* orthorhombic SiGe in Fmmm: PBE (remark: without LO-TO splitting) highest-frequency Γ mode without LO–TO splitting 467 cm-1; vs experimental value: Si0.5Ge0.5 (diamond-type random alloy, Fd-3m): highest zone-centre phonon = 490 cm⁻¹ (film, 300 K, Raman scattering)
* tetragonal HfZrGeTiO$_{8}$ in I$\bar{4}$: SevenNet-0 (machine-learned potential) (remark: without LO-TO splitting) highest-frequency Γ mode without LO–TO splitting 727 cm-1
* trigonal GaAlAsSb in P3m1, external pressure of 1 GPa: PBE (remark: without LO-TO splitting) highest-frequency Γ mode without LO–TO splitting 318 cm-1
* YScGaN3 in P3m1, on the lattice of YScInN3: PBEsol (remark: without LO-TO splitting) highest-frequency Γ mode without LO–TO splitting 552 cm-1
* rhombohedral CrRuPt$_{2}$Cd$_{2}$ in R3m: PET-OMat-S (machine-learned potential) (remark: without LO-TO splitting) highest-frequency Γ mode without LO–TO splitting 173 cm-1
* cubic ScAl$_{3}$N$_{4}$ in Pm$\bar{3}$m: r²SCAN (remark: without LO-TO splitting) highest-frequency Γ mode without LO–TO splitting 724 cm-1
* trigonal CoNiTe$_{2}$ in P$\bar{3}$m1, ε_[0001] = -1%, uniaxial: SevenNet-l3i5 (machine-learned potential) (remark: without LO-TO splitting) highest-frequency Γ mode without LO–TO splitting 215 cm-1
* monoclinic InGaAlP$_{3}$ in Cm: GFN1-xTB (tight binding) (remark: without LO-TO splitting) highest-frequency Γ mode without LO–TO splitting 395 cm-1
* cubic diamond (C): revTPSS (remark: without LO-TO splitting) highest-frequency Γ mode without LO–TO splitting 1301 cm-1; vs experimental value: highest zone-centre phonon = 1332 cm⁻¹ (diamond, single crystal, T2g, Raman)
* cubic Al$_{3}$InP$_{4}$ in P$\bar{4}$3m, under uniaxial strain of +1% in the [001] direction, other dimensions fixed: PBE+D3(BJ) (remark: without LO-TO splitting) highest-frequency Γ mode without LO–TO splitting 431 cm-1
* tetragonal Al$_{2}$SbAs in P$\bar{4}$m2: SevenNet-l3i5 (machine-learned potential) (remark: without LO-TO splitting) highest-frequency Γ mode without LO–TO splitting 330 cm-1
* orthorhombic BaPbZr$_{2}$O$_{6}$ in Pmm2: PBEsol (remark: without LO-TO splitting) highest-frequency Γ mode without LO–TO splitting 712 cm-1